Calculated properties

At the DFT-PBEsol level, ordered Cs₀.₅K₀.₅S [Imm2] shows a polycrystalline shear modulus in the Voigt-Reuss-Hill approximation of 4.37 GPa, a VRH Young's modulus of 11.90 GPa, a Poisson's ratio from the Hill-averaged bulk and shear moduli of 0.360, a polycrystalline P-wave velocity of 2.756 km s⁻¹ and an aggregate shear-wave velocity VS of 1.288 km s⁻¹.
According to DFT-r2SCAN, B₂Sc₃N₅ [R3m] has a harmonic mean of the directional hole effective masses of 6.266 m_e.
At the MACE-MPA-0 (machine-learned potential) level, Mg2Zn2CdO5 [Cm] shows an E_f of -1.95 eV atom⁻¹.
According to DFT-r2SCAN, ordered Zn₀.₂₅Hg₀.₇₅S [I4̄2m] (remark: without LO-TO splitting) has an ω_max(Γ) of 296 cm-1.
At the DFT-HSE06 level, Cd2Zn2S3Se [Cmm2] (+1.2% uniaxial strain along [010]) shows a calculated bandgap energy of 2.25 eV.
At the DFT-r2SCAN level, Sn₄HgSeTe₄ [R3m] shows an E_f of -0.24 eV atom⁻¹.
At the DFT-PBEsol level, antiperovskite Ca₃AuN (under uniaxial strain of +2.4% in the [001] direction) shows a volume per atom of 22.0 Å3/atom. Measurements on unstrained Ca3AuN (Pm-3m) find a volume of 22.42 Å³/atom (diffraction).
At the DFT-PBEsol level, CaZn₃Se₄ [P4̄3m] (remark: without LO-TO splitting) shows an ω_max(Γ) of 252 cm-1.
According to DFT-r2SCAN, scheelite-type lutetium orthovanadate (shear strain of +4.5% between the [100] and [001] directions) has a lowest optical phonon frequency at Γ (imaginary shown as negative) of 109.4 cm-1, a mean electronic dielectric constant ε∞ of 4.852 and an orientationally averaged refractive index in the long-wavelength limit of 2.203.
According to DD-RSH-CAM, scheelite-type yttrium orthovanadate [I4₁/a] ((100) biaxial strain, ε∥ = -3%, ε⊥ = 0) has a calculated bandgap energy of 5.78 eV. Measurements on YVO4 (I41/amd) find an optical gap of 3.78 eV (at an unstated temperature, by optical absorption, on a single crystal).
According to DFT-PBEsol, Ti₂MoAl [P4₂/mmc] has a volume per atom of 15.6 Å3/atom.
At the PET-OMat-S (machine-learned potential) level, CaF2 [Fm-3m] (-1.5% uniaxial strain along [110]) shows a volume per atom of 13.9 Å3/atom. As measured, unstrained CaF2 (Fm-3m) has a volume of 13.59 Å³/atom (diffraction).
At the MACE-MPA-0 (machine-learned potential) level, Ta₄Re [R3̄m] shows a polycrystalline shear modulus in the Voigt-Reuss-Hill approximation of 86.82 GPa, a VRH Young's modulus of 236.1 GPa, a C11 of 396.0 GPa, a C12 of 225.8 GPa, a C13 of 225.4 GPa and a C33 of 378.0 GPa.
According to r2SCAN+D3(BJ), In₃GaSe₃S [R3m] (shear strain of +1.5% between the [11̄00] and [0001] directions) has a calculated smallest direct gap of 0.917 eV.
At the BLYP level, K₂YO₆Br [Fm3̄m] shows an E_f of -1.19 eV atom⁻¹.
According to DFT-PBEsol, Cu₃InFe₂S₆ [C2] (remark: not the ground state; doubtful) has a mixing energy relative to CuInS₂ and CuFeS₂ in the P4̄m2 structure of 19.25 meV per atom.